cubic CuTi2S4 / r²SCAN+rVV10 / computed band gap: 0.00 eV [lab value: band gap 0 eV (a metal, no gap)]
perovskite NaUO3, (101) surface / DFT (r2SCAN) (remark: may be polar) / surface energy: 1.05 J/m²
Cu2SnSe2S (space group Cc) / DFT (r2SCAN) / formation energy: -0.36 eV per atom
fcc La (space group Fm-3m), no spin / DFT (r2SCAN) / shear modulus: 10.8 GPa / Young's modulus: 28 GPa [lab value: La (dhcp, P63/mmc): shear modulus 14.9 GPa; La (hexagonal, P63/mmc): Young's modulus 38.4 GPa (298 K)]
beta-Li3PO4 (space group Pmn21) / DFT (r2SCAN) / bulk modulus: 77 GPa
Sc5AlSe4 (space group I4/m) / the RPA on formation and cohesion (on r²SCAN's orbitals) / formation energy by the RPA: -1.45 eV per atom / cohesive energy by the RPA: 4.69 eV per atom
Pb7Bi4Se13 (space group C2/m), (11-1) surface / r²SCAN+rVV10 / surface energy: 0.47 J/m²
K3NaFe2O8 (space group P-3m1) / DFT (r2SCAN) / largest atomic moment: 1.26 μB / magnetisation: 0.00 T / lead of parallel spins over the best other order: -3 meV per magnetic atom